Q: What does MACE-MPA-0 (machine-learned potential) give for Bi2S3 (R-3c)?
A: The C44 is 15.24 GPa, the ν (Hill average) is 0.397, the longitudinal sound speed in the polycrystalline material is 2.832 km/s, the shear sound speed (polycrystalline) is 1.169 km/s and the Debye characteristic temperature from elastic data is 129.2 K.
Measurements on Bi2S3 (Pnma) find a longitudinal speed of sound of 2.864 km/s and a transverse speed of sound of 1.6 km/s.

Task: estimate the DFT-PBEsol result for Fr4MgP2 (#166).
Answer: C44 4.12 GPa, ν (Hill average) 0.308, longitudinal sound speed in the polycrystalline material 1.987 km/s, shear sound speed (polycrystalline) 1.046 km/s and Debye characteristic temperature from elastic data 97.59 K

Q: What does PET-OMat-S (machine-learned potential) give for Sr2BiI (R-3m)?
A: The C44 is 9.51 GPa, the ν (Hill average) is 0.261, the longitudinal sound speed in the polycrystalline material is 2.600 km/s, the shear sound speed (polycrystalline) is 1.479 km/s and the Debye characteristic temperature from elastic data is 140.6 K.

Q: What does SevenNet-0+D3(BJ) (machine-learned potential) give for CdMnSe2 (#160) (remark: not the ground state)?
A: The C44 is 9.39 GPa, the ν (Hill average) is 0.405, the longitudinal sound speed in the polycrystalline material is 3.591 km/s, the shear sound speed (polycrystalline) is 1.434 km/s and the Debye characteristic temperature from elastic data is 161.7 K.

Task: estimate the PET-OMat-S (machine-learned potential) result for Ti2Cr2C3 (#166) (remark: doubtful: the cell is unstable against strain in DFT).
Answer: C44 25.92 GPa, ν (Hill average) 0.386, longitudinal sound speed in the polycrystalline material 6.450 km/s, shear sound speed (polycrystalline) 2.785 km/s and Debye characteristic temperature from elastic data 428.8 K

Task: estimate the PET-MAD-S 1.6 (machine-learned potential) result for Ti4GeC2P (#187).
Answer: C44 150.4 GPa, ν (Hill average) 0.217, longitudinal sound speed in the polycrystalline material 7.614 km/s, shear sound speed (polycrystalline) 4.577 km/s and Debye characteristic temperature from elastic data 642.4 K

Q: What does MACE-MPA-0 (machine-learned potential) give for ZrWNbC3 (#156)?
A: The C44 is 201.2 GPa, the ν (Hill average) is 0.289, the longitudinal sound speed in the polycrystalline material is 7.550 km/s, the shear sound speed (polycrystalline) is 4.115 km/s and the Debye characteristic temperature from elastic data is 605.0 K.

Task: estimate the PET-OMat-S (machine-learned potential) result for Ta3Si5C8 (#156).
Answer: C44 64.36 GPa, ν (Hill average) 0.281, longitudinal sound speed in the polycrystalline material 6.928 km/s, shear sound speed (polycrystalline) 3.826 km/s and Debye characteristic temperature from elastic data 555.3 K

Task: estimate the PET-OMat-S (machine-learned potential) result for RhNi3Ag4 (R3m).
Answer: C44 37.14 GPa, ν (Hill average) 0.344, longitudinal sound speed in the polycrystalline material 4.438 km/s, shear sound speed (polycrystalline) 2.166 km/s and Debye characteristic temperature from elastic data 296.0 K

Q: What does PET-OMat-S (machine-learned potential) give for PtPd2Al (P4/mmm) (on the lattice of PtPd2In)?
A: The C44 is 55.47 GPa, the ν (Hill average) is 0.346, the longitudinal sound speed in the polycrystalline material is 3.805 km/s, the shear sound speed (polycrystalline) is 1.847 km/s and the Debye characteristic temperature from elastic data is 242.8 K.

Q: What does PET-OMAD-S (machine-learned potential) give for Cs2CuAuI6 (I4/mmm)?
A: The C44 is 3.52 GPa, the ν (Hill average) is 0.280, the longitudinal sound speed in the polycrystalline material is 1.938 km/s, the shear sound speed (polycrystalline) is 1.071 km/s and the Debye characteristic temperature from elastic data is 105.3 K.

Q: What does PET-OMat-S (machine-learned potential) give for Ni6AlSe2 (#107)?
A: The C44 is 56.04 GPa, the ν (Hill average) is 0.317, the longitudinal sound speed in the polycrystalline material is 5.177 km/s, the shear sound speed (polycrystalline) is 2.678 km/s and the Debye characteristic temperature from elastic data is 377.1 K.

Task: estimate the PET-MAD-S 1.6 (machine-learned potential) result for CaAgSn2 (#129) (lattice fixed to that of CaAgBi2).
Answer: C44 7.82 GPa, ν (Hill average) 0.345, longitudinal sound speed in the polycrystalline material 2.744 km/s, shear sound speed (polycrystalline) 1.336 km/s and Debye characteristic temperature from elastic data 148.8 K

Q: What does DFT (LDA) give for CdInBiTe (#160) (lattice fixed to that of CdInSbTe)?
A: The C44 is 13.63 GPa, the ν (Hill average) is 0.374, the longitudinal sound speed in the polycrystalline material is 3.297 km/s, the shear sound speed (polycrystalline) is 1.480 km/s and the Debye characteristic temperature from elastic data is 154.5 K.

Task: estimate the PET-MAD-S 1.6+D3(BJ) (machine-learned potential) result for InGa2Al3P6 (#146).
Answer: C44 36.77 GPa, ν (Hill average) 0.263, Vickers hardness H_V from an empirical formula 6.811 GPa, longitudinal sound speed in the polycrystalline material 6.386 km/s, shear sound speed (polycrystalline) 3.620 km/s and Debye characteristic temperature from elastic data 434.7 K

Task: estimate the DFT-r2SCAN result for TaRuFeAl (F-43m).
Answer: C44 148.2 GPa, ν (Hill average) 0.249, longitudinal sound speed in the polycrystalline material 6.329 km/s, shear sound speed (polycrystalline) 3.656 km/s and Debye characteristic temperature from elastic data 505.6 K

Q: What does PET-OMAD-S (machine-learned potential) give for ordered W0.5Mo0.5O3 (#123)?
A: The C44 is 64.14 GPa, the ν (Hill average) is 0.275, the longitudinal sound speed in the polycrystalline material is 8.239 km/s, the shear sound speed (polycrystalline) is 4.591 km/s and the Debye characteristic temperature from elastic data is 636.0 K.

Task: estimate the PET-OMAD-S (machine-learned potential) result for Ca2Au5Al2 (#123).
Answer: C44 8.07 GPa, ν (Hill average) 0.442, longitudinal sound speed in the polycrystalline material 2.998 km/s, shear sound speed (polycrystalline) 0.964 km/s and Debye characteristic temperature from elastic data 120.7 K

Q: What does MACE-MPA-0 (machine-learned potential) give for Ca6MoW3O18 (R3)?
A: The C44 is 25.02 GPa, the ν (Hill average) is 0.329, the longitudinal sound speed in the polycrystalline material is 4.836 km/s, the shear sound speed (polycrystalline) is 2.441 km/s and the Debye characteristic temperature from elastic data is 332.7 K.

Task: estimate the PET-OMat-S (machine-learned potential) result for TiMnIrRu (#131).
Answer: C44 126.0 GPa, ν (Hill average) 0.317, longitudinal sound speed in the polycrystalline material 5.341 km/s, shear sound speed (polycrystalline) 2.763 km/s and Debye characteristic temperature from elastic data 379.6 K

Q: What does MACE-MPA-0 (machine-learned potential) give for ScTaCo (#125)?
A: The C44 is 30.79 GPa, the ν (Hill average) is 0.368, the longitudinal sound speed in the polycrystalline material is 4.334 km/s, the shear sound speed (polycrystalline) is 1.980 km/s and the Debye characteristic temperature from elastic data is 260.0 K.

Q: What does DFT-r2SCAN give for CsCl-type InLa (#221) (lattice fixed to that of MgLa)?
A: The C44 is 37.96 GPa, the ν (Hill average) is 0.307, the longitudinal sound speed in the polycrystalline material is 3.401 km/s, the shear sound speed (polycrystalline) is 1.793 km/s and the Debye characteristic temperature from elastic data is 189.0 K.

Task: estimate the DFT-PBEsol result for Li2CdSn (#225).
Answer: C44 43.67 GPa and ν (Hill average) 0.290

Task: estimate the MACE-MPA-0 (machine-learned potential) result for Pt2Ni3In4 (#156).
Answer: C44 36.84 GPa, ν (Hill average) 0.353, longitudinal sound speed in the polycrystalline material 3.705 km/s, shear sound speed (polycrystalline) 1.766 km/s and Debye characteristic temperature from elastic data 224.6 K